## PbZrO3 in R3m, no. 160
HSE06 results
atomic volume: 15 Å^3/atom
expt.: PbZrO3 (Pbam): volume = 14.27 Å³/atom (100 K, diffraction)

## PtGa2O5 in C2/c, no. 15
HSE06 results
computed band-gap energy: 3.1 eV

## BiAsO3 in P21/m, no. 11
HSE06 results
magnetic moment per atom: 0.0 Bohr magnetons per atom

## CdTe2 in Pa-3, no. 205
r²SCAN+rVV10 results
atomic volume: 31 Å^3/atom

## Li2SrZr2N4 in R-3m, no. 166, temperature: 300, bands: hse06, carriers: electrons, doping: 19
AMSET without the carriers' screening of phonons (r²SCAN's bands fitted to HSE06's, with spin-orbit coupling) results
AMSET thermopower at n = 10¹⁹ cm⁻³ and T = 300 K: -271 μV K⁻¹
AMSET power factor at room temperature and optimal electron doping: 13.3 μW/(cm K²)
(S²σ)_max along the best-performing axis (n-type, T = 300 K, AMSET): 16.9 μW/(cm K²)
ratio of the maximum n-type power factor along the best axis to the worst-axis power factor at the same carrier concentration (AMSET, 300 K): 2.8
zT_max (n-type, 300 K, assumed κ_lat): 0.37

## NiGa2O4 in Imma
r²SCAN+U results
atomic volume: 10 Å^3/atom

## Y2AlMoO6 in P21/c, no. 14
r²SCAN+U results
lowest optical phonon frequency at Γ: 106 1/cm

## CaTi2O4-type MgCr2O4
r²SCAN+U results
mass per unit volume: 4.87 g/cc
energy relative to the most stable decomposition products: 97 meV atom⁻¹
expt.: MgCr2O4 (spinel, Fd-3m): density = 4.43 g/cm³ (calculated X-ray density)

## MgTi3N4 in Pm-3m, no. 221
r2SCAN results
magnetic moment per atom: 0.0 Bohr magnetons per atom

## Fe5AlS8 in P3m1
r²SCAN, from the Fermi surface results
average plasma frequency: 1.18 eV

## MnFe2Co(110) slab in F-43m, no. 216
r2SCAN results
work function: 4.7 eV

## AgPa3N4S2 in R3m, no. 160
HSE06 results
computed band-gap energy: 2.4 eV

## LaInS2 in R-3m, no. 166
r²SCAN+rVV10 results
magnetic moment per atom: 0.0 Bohr magnetons per atom

## BeGeAs2 in I-42d, no. 122
HSE06 with spin-orbit coupling where it matters, at 300 K results
density of states effective mass for electrons mde with the HSE06 hybrid functional: 0.55 mₑ

## Rb8In27Sb19 in R3, no. 146, temperature: 150
r²SCAN+rVV10 results
κL along c at 150 K (r2SCAN-BTE): 0.76 W m-1 K-1

## SnO2 in P42/mmc, no. 131
HSE06 results
computed band-gap energy: 2.4 eV
expt.: SnO2 (phase not stated): band gap = 3.6 eV (macroscopic bulk)

## In2P2O7 in P21/c, no. 14
derived from HSE06, and from the Bethe-Salpeter equation (on r²SCAN's bands, from G0W0's gap), with any spin-orbit correction results
first bright exciton energy with spin-orbit correction: 5.60 eV

## Li3BO in R-3m, no. 166
r2SCAN results
bulk modulus K: 87 GPa

## YMgAl in P63/mmc, no. 194
PBEsol results
formation energy per atom: -0.3 eV per atom

## CsLi3Mg3Bi2Se2 in I-4m2, no. 119
r²SCAN+rVV10 results
atomic volume: 27 Å^3/atom

## CsTlSn2S3 in C2, no. 5, temperature: 300
r²SCAN+rVV10 results
largest eigenvalue of κ_lat (r2SCAN, phonon BTE, T = 300 K): 0.61 W m-1 K-1
average lattice thermal conductivity κL at room temperature without isotope scattering (Boltzmann transport equation, r2SCAN): 0.45 W m-1 K-1
4ph scattering rate Γ_4ph normalised by the total rate for heat-carrying modes at room temperature (BTE with r2SCAN force constants): 19.1 %
κ-weighted median phonon MFP (r2SCAN, BTE, 300 K): 10.6 nm
κph,a (300 K, r2SCAN BTE): 0.43 W m-1 K-1
lattice thermal conductivity along the b axis at room temperature (BTE, r2SCAN): 0.32 W m-1 K-1

## AgCuHgGeSe4 in I-4
r²SCAN+rVV10 results
bandwidth of hyperbolic dispersion: 0.00 eV
chroma C*: 5
perceptual lightness L*: 59
a*: 4
b* color value (+ yellow, − blue): -1
solar absorptivity of a planar surface: 69 %

## Rb2Te2 in Pbam, no. 55, gap: HSE06, wavelength: 589, thickness: 500
r²SCAN with spin-orbit coupling, by independent particles and with the shift to HSE06's gap, at long wavelengths results
long-wavelength refractive index (IPA + SOC): 2.30
Δn(ω→0) (IPA+SOC): 0.556

## PbBi2MgTi2O9 in P3c1, no. 158
HSE06 results
atomic volume: 13 Å^3/atom